W17O47 (P2/m): theory against experiment

Volume
- calculated, MACE-MPA-0 (machine-learned potential): 14.42 Å³/atom
- calculated, r²SCANh: 13.33 Å³/atom
- calculated, r²SCAN+U: 13.56 Å³/atom
- calculated, DFT-PBEsol: 13.44 Å³/atom
- calculated, DFT-r2SCAN: 13.44 Å³/atom
- calculated, r²SCAN+U+rVV10: 13.46 Å³/atom
- calculated, DFT-HSE06: 13.34 Å³/atom
- measured: 13.41 Å³/atom (diffraction)